Calculated properties

GGA-PBEsol predicts that the Bi2CaMn2(010) surface (space group No. 11) (film thickness 8.1 Å) (remark: not the ground state) has an electronic density of states near the Fermi level (within about 0.2 eV) of 0.781 states/eV per atom, a spin polarization around the Fermi energy of -17.91 % and a largest local spin magnetic moment μ_spin of 3.753 μ_B.
GGA-PBEsol predicts that La4Mg3Sc (space group No. 123) has an atomic volume of 30 Å^3/atom.
r²SCAN gives Sn_Sb in La6RhSb2 (space group No. 157) (sublattice concentration 1/6) (remark: doubtful: it includes the strain energy of another functional's geometry) a ΔE_sub of 1.0 eV.
HSEsol gives the AuC2Nb4Si(11-20) surface (space group No. 187) (film thickness 4.8 Å) (remark: doubtful: it includes the strain energy of another functional's geometry) a surface energy per unit area of 2.6 J m-2.
HSE predicts that Pb_Sn in Mg3Se4Sn (space group No. 121) (sublattice concentration 1/5) has a computed largest energy gap near the Fermi level of 1.786 eV and a computed electronic gap between occupied and empty levels of 1.786 eV.
HSE predicts that EuGePt (space group No. 198) has a computed Eg of 0.0 eV. When it is measured, the band gap is 0 eV (metallic, no gap).
HSE predicts that the GeSY(101) surface (space group No. 129) (film thickness 17.2 Å) has a computed Eg of 0.0 eV.
GGA-PBEsol gives N substituting for O (site 2 of 3) in HfTi3O8 (space group Immm) (1 in 32) a total spin moment ms of the cell of 1 μ_B and a largest local spin magnetic moment μ_spin of 0.607 μ_B.
MVS gives Heusler AlCo2Ti an electronic density of states near the Fermi level (within about 0.4 eV) of 0.438 states/eV per atom, a spin polarization around the Fermi energy of 55.19 % and a largest local spin magnetic moment μ_spin of 0.761 μ_B. Measurements on it find an ordered moment of 0.35 μB (for Co).
TM gives the Pt2Rh(101) surface (space group No. 141) (film thickness 7.6 Å) an electronic density of states near the Fermi level (within about 0.2 eV) of 1.750 states/eV per atom.
PET-OMAD-S (machine-learned potential) predicts that Pd3AgCu2 (space group P-3m1) (remark: without LO-TO splitting) has a maximum zone-center phonon frequency (no LO-TO splitting) of 244 cm-1.
MACE-MPA-0 (machine-learned potential) predicts that Bi_Sb in LaSbTeY (space group No. 160) (sublattice concentration 1/7) has a ΔE_sub of 0.6 eV.
GGA-PBEsol gives P_N in AuBa8N2 (space group No. 2) (sublattice concentration 1/6) (remark: doubtful: the cells may differ in a second way, such as a distortion that only some of them made, so their differences needn't come from the stated change) a ΔE_sub of -0.4 eV.
GGA-PBEsol predicts that CoP2Ru (space group No. 11) has an electronic density of states near the Fermi level (within about 0.2 eV) of 0.410 states/eV per atom, a Voigt–Reuss–Hill shear modulus of 105.2 GPa, a Young's modulus E in the Hill approximation of 273.2 GPa, a VRH Poisson's ratio of 0.298, a longitudinal sound speed in the polycrystalline material of 6.991 km/s and a transverse sound velocity vt of the polycrystalline aggregate of 3.747 km/s.
HSE12s predicts that the (100) surface of TaW4Mo4 (space group I4/mmm) (9.5 Å film) has a computed Eg of 0.0 eV.
PBEsol+DMFT gives Co4NiSi10 (space group No. 139) a largest local d moment surviving at long times in the paramagnet of 0.024 μ_B and an instantaneous d-shell moment (maximum over sites) of 1.273 μ_B.
GGA-PBEsol predicts that Zn_Cu in CuLaSrTe3 (space group No. 63) (sublattice concentration 1/6) has a ΔE_sub of 0.3 eV.
HSE gives N_S (next to 2 Mo and 1 Ta) in a sheet of MoS2Se2Ta (sublattice concentration 1/12) (remark: doubtful) an E_vac − EF of 5.9 eV.
r²SCAN gives Co_Al in delafossite AgAlO2 (space group No. 166) (sublattice concentration 1/16) a ΔE_sub of 4.7 eV.
r²SCAN gives a neutral H interstitial in Hf2V2C3N (space group Pmmm) (32-atom cell) an electronic density of states near the Fermi level (within about 0.4 eV) of 0.468 states/eV per atom.
HISS+SOC predicts that the (10-10) surface of FrSnAs (space group P63mc) (11.0 Å film) (remark: doubtful) has an E_vac − EF of 2.7 eV.
HSE predicts that Au_Sb in tetradymite-type Sb2SeTe2 (sublattice concentration 1/14) (remark: doubtful: it includes the strain energy of another functional's geometry) has a ΔE_sub of 1.0 eV.
GFN1-xTB (tight binding) gives neutral V_Pt (site 1 of 5) in Pt5SSe8Te (space group No. 156) (45-atom simulation cell) an electronic density of states near the Fermi level (within about 0.4 eV) of 0.357 states/eV per atom.
GGA-PBEsol predicts that the Li2Se2Sr(11-20) surface (space group No. 164) (film thickness 12.9 Å) has a VBM depth below vacuum of 4.8 eV.
HSE gives D019 Ir3W a computed Eg of 0.0 eV.
GGA-PBEsol predicts that Mg_Ga (site 2 of 7) in Ga7InN8 (space group No. 6) (sublattice concentration 1/14) has a ΔE_sub of 1.1 eV.
HSE gives the GeLa6S2Te3(010) surface (space group No. 12) (film thickness 19.3 Å) an electronic density of states near the Fermi level (within about 0.2 eV) of 0.390 states/eV per atom.
HSE predicts that neutral V_As in AsS2Sc4Si (space group No. 10) (pure-element reservoirs, 32-atom supercell) (remark: doubtful: it includes the strain energy of another functional's geometry) has a formation energy of 3.6 eV.
PBEsol+D3(BJ) gives Cd2Hg2SSe3 (space group No. 38) (remark: doubtful: it includes the strain energy of another functional's geometry) a mixing energy relative to Cd4SSe3 and Hg4SSe3 in the Amm2 structure of 4.162 meV/atom.
LDA predicts that the (100) surface of FePt2Ni (space group I-4m2) (9.3 Å film) (remark: doubtful: it includes the strain energy of another functional's geometry) has a surface energy per unit area of 2.5 J m-2.
r²SCAN+rVV10+SOC predicts that CuFe2Sc5 (space group No. 69) has an electronic density of states near the Fermi level (within about 0.4 eV) of 1.071 states/eV per atom.
GGA-PBEsol predicts that the MoRhTaTi(110) surface (space group No. 216) (film thickness 8.8 Å) has an electronic density of states near the Fermi level (within about 0.2 eV) of 0.682 states/eV per atom.